PBEsol, harmonic predicts that Ac3SbSe3 in R3c has a lowest optical phonon at Γ (negative if imaginary) by PBEsol of 60 cm⁻¹, a highest phonon at Γ without the LO shift by PBEsol of 151 cm⁻¹, a lowest phonon among the waves that double the cell (negative if imaginary) by PBEsol of 40 cm⁻¹, a most imaginary phonon (negative, or 0 if there is none) by PBEsol of 0 cm⁻¹, a top of the phonon spectrum by PBEsol of 164 cm⁻¹ and a mean phonon frequency by PBEsol of 104 cm⁻¹.
r2SCAN+U gives tetragonal F6 Mg1 Mn2 in #136 a volume of 12.4 Å³/atom.
GGA-PBE predicts that hexagonal Ca2 Ge3 Pd1 in #191 has a net magnetic moment of 0.00 μB/atom.
r2SCAN+rVV10 predicts that triclinic Be1 F6 Pd1 in #2 has a density of 3.82 g/cm³, an energy above competing phases of 35 meV/atom and a cohesive energy of 3.86 eV/atom.
r²SCAN predicts that trigonal Ba1 I6 K1 La1 in #149 has a volume of 60.8 Å³/atom.
As measured, FeCoRuGe (F-43m) has a saturation moment per atom of 1.25 μB (5 K, isothermal magnetisation). GGA-PBE gives FeCoRuGe in F-43m a net magnetic moment of 1.20 μB/atom.
r2SCAN+U predicts that triclinic Cr1 O12 Sr3 Tc3 Y1 in #1 has a net magnetic moment of 0.00 μB/atom.
r²SCAN gives KBaZn2As2 in P63/mmc a net magnetic moment of 0.00 μB/atom.